Within DFT (LDA), L12 Fe3Ga (Pm-3m) (+1% uniaxial strain along [110]) is found to have a N(E) within ~0.2 eV of E$_{F}$ of 0.613 states/eV per atom, a ⟨v$_{F}$⟩ of 2.497 10⁵ m/s, a spin polarization near E$_{F}$ of -6.56 % and a largest on-site spin moment of 2.255 Bohr magnetons. In experiments on unstrained Fe3Ga (Fm-3m), the ordered moment is 1.7 μB (for Fe).
Within DFT-HSE06, A15 V$_{3}$Co (uniaxial strain ∥ [110]: +1%) is found to have a calculated energy band gap of 0.00 eV.
Within MACE-MPA-0 (machine-learned potential), TiNiGeSi (Pmn21) is found to have a cell volume per atom of 13.7 Å^3/atom.
ScTa2Ga4 (I4/mmm) was studied in r2SCAN+rVV10, where its cell volume per atom equals 16.9 Å^3/atom.
cubic F6 Pt1 Sr1 (Fm-3m) was studied in DFT (LDA), where its cell volume per atom equals 19.2 Å^3/atom.
orthorhombic Cs1 In1 Se2 Zn1 (Cmme) was studied in MACE-MPA-0 (machine-learned potential), where its cell volume per atom equals 36.7 Å^3/atom.
monoclinic In1 Te4 Zr2 (P2/m) was studied in MACE-MPA-0 (machine-learned potential) (remark: without LO-TO splitting), where its ω$_{max}$(Γ) equals 214 1/cm.
orthorhombic Cu1 Rh1 Zr4 (Cmmm) was studied in DFT-PBEsol, where its cell volume per atom equals 18.7 Å^3/atom.
rhombohedral Hg1 La2 Rh3 (R-3m) was studied in r2SCAN+D3(BJ)-ATM, where its enthalpy of formation equals -0.62 eV/atom.
tetragonal Ge1 Hf1 O8 Si2 (I-4m2) was studied in DFT-PBEsol, where its harmonic average of the effective mass of holes over crystal directions equals 1.957 mₑ.
VBAsO (P4/nmm) was studied in DFT-r2SCAN, where its cell volume per atom equals 13.8 Å^3/atom.
Within PET-OMat-S (machine-learned potential), tetragonal Co2 Fe5 Ni1 (I4/mmm) (remark: without LO-TO splitting) is found to have an ω$_{max}$(Γ) of 295 1/cm.
YCu2Sn2 (P4/nmm) was studied in MS0, where its N(E) within ~0.2 eV of E$_{F}$ equals 0.294 states/eV per atom.
orthorhombic Al2 Cu4 Ni1 Ti1 (Pmmm) (-1% (010) biaxial strain) was studied in DFT-HSE06, where its calculated energy band gap equals 0.00 eV.
Within vdW-DF3-opt1, trigonal Hf1 Sn1 Te6 Zr1 (P3m1) is found to have a N(E) within ~0.2 eV of E$_{F}$ of 0.308 states/eV per atom.
Within DFT-PBEsol, monoclinic Co2 Fe5 (C2/m) (uniaxial strain ∥ [010]: +1.5%) is found to have a magnetic moment per atom of 2.27 μB per atom.
rhombohedral ordered LaAs$_{0.8}$P$_{0.2}$ (R-3m) was studied in SevenNet-l3i5 (machine-learned potential) (remark: without LO-TO splitting), where its ω$_{max}$(Γ) equals 228 1/cm.
Within PBEsol+DMFT, tetragonal Fe1 Pd8 (I4/mmm) is found to have a max. long-lived d moment (PM state) of 3.087 Bohr magnetons and a maximum equal-time d-shell moment of 3.185 Bohr magnetons.
cubic PtS (platinum(II) sulfide) (F-43m) was studied in GFN1-xTB (tight binding), where its cell volume per atom equals 21.6 Å^3/atom. Experiment gives PtS (P42/mmc) a volume of 18.36 Å³/atom (diffraction).
cubic La2 O7 Pt2 (Fd-3m) was studied in DFT-HSE06, where its calculated smallest direct gap equals 2.951 eV.
Within DFT (LDA), CoPt2Ni5 (I4/mmm) is found to have a N(E) within ~0.2 eV of E$_{F}$ of 1.460 states/eV per atom, a spin polarization near E$_{F}$ of -62.25 % and a largest on-site spin moment of 1.812 Bohr magnetons.
Within DFT-PBEsol, trigonal O6 Ru1 Ti2 (P312) (-1.5% (0001) biaxial strain) is found to have a magnetic moment per atom of 0.21 μB per atom.
trigonal Cs1 F6 Rb1 Sn1 (P312) was studied in PBEsol+D3(BJ) (remark: doubtful: it relaxed to a cell whose proportions differ from the given one's by over 8%), where its electron effective mass m* equals 0.72 mₑ.
rhombohedral Co1 Pd1 (R-3m) (pressurized to 3 GPa) was studied in DFT-PBEsol, where its N(E) within ~0.2 eV of E$_{F}$ equals 1.075 states/eV per atom, its ⟨v$_{F}$⟩ equals 3.614 10⁵ m/s, its spin polarization near E$_{F}$ equals -73.40 %, its largest on-site spin moment equals 1.871 Bohr magnetons, its MCA energy (positive for easy-axis anisotropy) equals 0.144 meV/atom and its K$_{MCA}$ (> 0 for an easy axis) equals 1.834 MJ/m³. Measurements on Co1 Pd1 (alloy, Fm-3m) at ambient pressure find an ordered moment of 2 μB (for Co, neutron diffuse scattering).
Within DFT-r2SCAN, trigonal Hf1 Se4 Ta1 (P-3m1) (+1% (0001) biaxial strain) is found to have a calculated energy band gap of 0.00 eV.
Within DFT-r2SCAN, monoclinic Ba2 Ca1 Nb1 S6 (C2/m) (pressurized to 1 GPa) is found to have a cell volume per atom of 25.4 Å^3/atom.
Within DFT-PBEsol, Cs3SO4F (P-43m) (remark: without LO-TO splitting) is found to have an ω$_{max}$(Γ) of 1035 1/cm.
tetragonal As4 Mg2 Si1 Sn1 (I-4) (+2% equibiaxial strain in (100), other strain components zero) was studied in DD-RSH-CAM, where its onset energy of strong light absorption (abs. coeff. 10/μm) equals 2.212 eV, its R(589 nm) equals 35.31 %, its real part of the complex refractive index at 589 nm equals 3.904, its k (589 nm) equals 0.298, its real part of the complex refractive index at 193 nm equals 1.529 and its k (193 nm) equals 2.352.
Within DFT-PBEsol, tetragonal Be1 Cd3 Te4 (P-4m2) is found to have a cell volume per atom of 30.9 Å^3/atom.
trigonal C1 Si1 Ti1 V1 (P-3m1) (uniaxial strain ∥ [0001]: -0.8%) was studied in DFT (LDA), where its N(E) within ~0.2 eV of E$_{F}$ equals 0.445 states/eV per atom.
trigonal O6 S2 Zr1 (P-3m1) was studied in r2SCAN+D3(BJ), where its onset energy of strong light absorption (abs. coeff. 10/μm) equals 4.809 eV, its R(589 nm) equals 9.945 %, its real part of the complex refractive index at 589 nm equals 1.921, its k (589 nm) equals 0.000, its real part of the complex refractive index at 193 nm equals 2.081 and its k (193 nm) equals 1.238.
C5H7N11O6 (P-1) (at 1 GPa) was studied in rVV10, where its cell volume per atom equals 9.3 Å^3/atom. When C5H7N11O6 (P-1) at ambient pressure is measured, the volume is 9.97 Å³/atom (150 K, diffraction).